[HSE06] Ag2AlTlS4 (I-4): calculated smallest direct gap = 1.570 eV
[HSEsol] Zn3STe2 (C222), -1.5% biaxial strain in the (001) plane: calculated smallest direct gap = 1.124 eV
[HSE06] Ba2MgSeO6 (Fm-3m), -1.2% biaxial strain in the (001) plane: calculated smallest direct gap = 2.625 eV, median energy of the optical transitions = 11.44 eV
[LDA] Sc2In3AlN6 (P3m1), +3.6% biaxial strain in (0001), no Poisson relaxation: calculated smallest direct gap = 1.167 eV
[HSE06] CuV3O8 (C2/m), +0.5% biaxial strain in the (010) plane (remark: doubtful): calculated smallest direct gap = 2.580 eV, largest spin moment on one atom = 0.957 μB
[HSE06] pyrite-type SiN2: calculated smallest direct gap = 7.461 eV
[evGW0@r2SCAN] Mg5PbSSe5 (R3): calculated smallest direct gap = 3.621 eV
[HSE06] K2NaZrOF5 (I4mm): calculated smallest direct gap = 6.734 eV
[HSE06] ordered Cu2MgSi0.5Ge0.5S4 (Amm2): calculated smallest direct gap = 2.339 eV
[DD-RSH-CAM] Sc2BiSbSe6 (Cm): calculated smallest direct gap = 1.477 eV
[B3LYP] Li3Sc3Pd2PtSi3 (Imm2): calculated smallest direct gap = 1.733 eV
[HSE06] Cu2CdSiSe2Te2 (C2), -2% uniaxial strain along [001]: calculated smallest direct gap = 1.396 eV, energy relative to the unstrained cell = 1.421 meV/atom, uniaxial stress, positive in tension = -0.829 GPa
[optPBE-vdW] andalusite (Al2SiO5), +3.6% [100]/[001] shear strain: calculated smallest direct gap = 4.971 eV; vs experiment: unstrained Al2SiO5 (andalusite, Pnnm): band gap 9.2 eV (300 K, normal-incidence specular reflectance)
[HSE06] CaSF (C2/m): calculated smallest direct gap = 3.695 eV, shear modulus (Hill average) = 17.18 GPa, Young's modulus (Hill average) = 45.91 GPa, Poisson's ratio (Hill average) = 0.336, longitudinal speed of sound in a polycrystal = 5.116 km/s, transverse speed of sound in a polycrystal = 2.544 km/s
[r2SCANh] SnSb4Se7 (P-3m1) (remark: doubtful): calculated smallest direct gap = 0.459 eV
[DD-r2SCANH] C10H8I2N2Pt (C2/c), pressure: 2 GPa: calculated smallest direct gap = 3.208 eV
[MS2] MgSbAlTe4 (I-4): calculated smallest direct gap = 0.785 eV
[HSE06] ordered Ca5N2Se0.5S1.5 (P1): calculated smallest direct gap = 2.315 eV, shear modulus (Hill average) = 33.62 GPa, Young's modulus (Hill average) = 85.59 GPa, Poisson's ratio (Hill average) = 0.273, longitudinal speed of sound in a polycrystal = 6.222 km/s, transverse speed of sound in a polycrystal = 3.478 km/s
[ωB97X] AlInS3 (R3m): calculated smallest direct gap = 7.477 eV
[HSE06] B-tantalum(V) oxide, (100) in-plane biaxial strain of -2%: calculated smallest direct gap = 4.798 eV, energy relative to the unstrained cell = 9.823 meV/atom, mean in-plane stress, positive in tension = -6.360 GPa; vs experiment: unstrained Ta2O5 (Amm2): band gap 4.0 eV (powder, diffuse reflectance)
[HSE06] Cs4AuI2Cl (P-1): calculated smallest direct gap = 3.858 eV
[HSE06] Ga2Al4P5As (P3m1): calculated smallest direct gap = 2.545 eV
[M06-2X] C6H8I2N2Ni (P2/c): calculated smallest direct gap = 6.466 eV
[CAM-B3LYP] ordered Cd0.625Hg0.375Se0.75Te0.25 (R3m): calculated smallest direct gap = 2.346 eV